Calculated properties

MnFe2NbO6 (P1, #1) / r2SCAN / mean atomic volume 10.9 Å3/atom
Eu2(CN2)Cl2 (C2/m) / PBE / mean atomic volume 20.9 Å3/atom; vs lab value: volume 20.79 Å³/atom (diffraction)
K3Mn2CoP3 (Pmmn, #59) / r2SCAN / mean atomic volume 21.9 Å3/atom
Ba2P2S6 (R-3m, #166) / r²SCAN+rVV10 / mean atomic volume 24.8 Å3/atom; vs lab value: Ba2P2S6 (P21/c): volume 25.44 Å³/atom (diffraction)
EuAl(BO3)2 (R-3, #148) / r2SCAN / mean atomic volume 10.1 Å3/atom
PtCOCl2 (P-1, #2) / r²SCAN+D4 / mean atomic volume 21.8 Å3/atom; vs lab value: PtCOCl2 (P42/m): volume 22.04 Å³/atom (diffraction)
LaYAg2Te4 (P-3m1, #164) / r²SCAN+rVV10 / mean atomic volume 29.6 Å3/atom
K3AgAu2Bi2 (Pm, #6) / r²SCAN+rVV10 / mean atomic volume 33.2 Å3/atom
RbTlGeTe4 (I-4, #82) / r2SCAN / mean atomic volume 40.9 Å3/atom
CeFe4Ni8 (I4/mmm, #139) / r2SCAN / mean atomic volume 12.3 Å3/atom
PbI2 (R-3, #148) / r²SCAN+rVV10 / mean atomic volume 43.9 Å3/atom; vs lab value: PbI2 (R-3m): volume 41.84 Å³/atom (diffraction)
CaHgF4 (I41/amd) / r²SCAN+rVV10 / mean atomic volume 13.7 Å3/atom
Li2CrSe2 (I-42d, #122) / r²SCAN+rVV10 / mean atomic volume 21.4 Å3/atom
MnNi4In (F-43m) / r2SCAN / mean atomic volume 12.7 Å3/atom
MnP-type WP / PBE / mean atomic volume 14.7 Å3/atom; vs lab value: volume 14.39 Å³/atom (diffraction)
Na2PdH4 (I4/mmm) / HSE06 / mean atomic volume 13.2 Å3/atom
NaO3 (Imm2) / r²SCAN+rVV10 / mean atomic volume 12.7 Å3/atom; vs lab value: volume 13.33 Å³/atom (diffraction)
CeLuPaO6 (Cmcm, #63) / HSE06 / mean atomic volume 12.7 Å3/atom
Cs2NaYbCl6 (Fm-3m) / r2SCAN / mean atomic volume 30.5 Å3/atom
Ba5PdZn2 (Fmmm, #69) / r2SCAN / mean atomic volume 39.4 Å3/atom
AuTl2 (Pnma, #62) / r2SCAN / mean atomic volume 26.8 Å3/atom; vs lab value: AuTl2 (I4/mcm): volume 24.60 Å³/atom (diffraction)
Ag8Te5Se3 (P1) / PBE / mean atomic volume 26.4 Å3/atom
CeCo4B4 (P42/nmc, #137) / r2SCAN / mean atomic volume 9.9 Å3/atom; vs lab value: volume 10.04 Å³/atom (diffraction)
K2BeF4 (Fddd, #70) / r2SCAN / mean atomic volume 16.0 Å3/atom; vs lab value: K2BeF4 (Pnma): volume 14.41 Å³/atom (diffraction)